Computed values

formula, symmetry, case, theory, remark, ΔH_f [eV/atom], measured
TiNbPb2O6, I4mm, -, SevenNet-0 (machine-learned potential), -, -2.15, -
GaTi2, P6_3/mmc, -, GGA-PBE, -, -0.40, "formation enthalpy -117 kJ/mol (powder, 298 K, direct synthesis calorimetry)"
ZnCd2MgO4, P3m1, -, AM05, doubtful: it includes the strain energy of another functional's geometry, -1.48, -
ZrCuAgS3, Cmcm, -, GGA-PBE, -, -0.80, -
Sn6C5Ge, P3m1, -, r2SCAN+rVV10, doubtful: it includes the strain energy of another functional's geometry, 0.71, -
ZrOTe, I-4m2, -, RPBE, doubtful: it includes the strain energy of another functional's geometry, -1.02, -
Pb3SnTi2O9, Pmm2, -, GGA-PBEsol, -, -2.08, -
ScInTl2F6, Fm-3m, -, vdW-DF-C09, doubtful: it includes the strain energy of another functional's geometry, -2.84, -
MgNaCsSe2, P-4m2, -, PET-OMat-S+D3(BJ) (machine-learned potential), -, -0.80, -
WMo3N4, P-3m1, -, PET-OMat-S (machine-learned potential), -, -0.41, -
GeBi2SeTe3, Imm2, -, MS2, doubtful: it includes the strain energy of another functional's geometry, -0.10, -
SnInPt, F-43m, -, PET-MAD-S 1.6 (machine-learned potential), -, -0.57, -
MgSrF4, Cmc2_1, -, SevenNet-0 (machine-learned potential), -, -3.69, -
Mo3WS8, P-6m2, -, rVV10+SOC, doubtful: it includes the strain energy of another functional's geometry, -0.94, -
Na6ZnS4, P63mc, -, r2SCAN meta-GGA, -, -1.26, -
SiGe3, P3m1, -, rSCAN, -, 0.03, -
PbAl2GeI2, -, atomically thin sheet, GGA-PBE, -, -0.13, -
Si3CGe2, P3m1, -, DFT-LDA, -, 0.34, -
WPb2, P6222, -, TPSS, doubtful: it includes the strain energy of another functional's geometry, 1.08, -
Mn2K2O3F2, C2/m, -, PBE+U, -, -2.22, -
ZrTi, Pmmn, -, GGA-PBEsol, -, 0.08, -
SbAl2PAs2, Cm, -, GGA-PBEsol, -, -0.13, -
Mn2CoSb2O8, P21/c, -, PBE+U, -, -1.73, -
CaSrTiZrO6, F-43m, -, r2SCAN meta-GGA, doubtful: it includes the strain energy of another functional's geometry, -3.48, -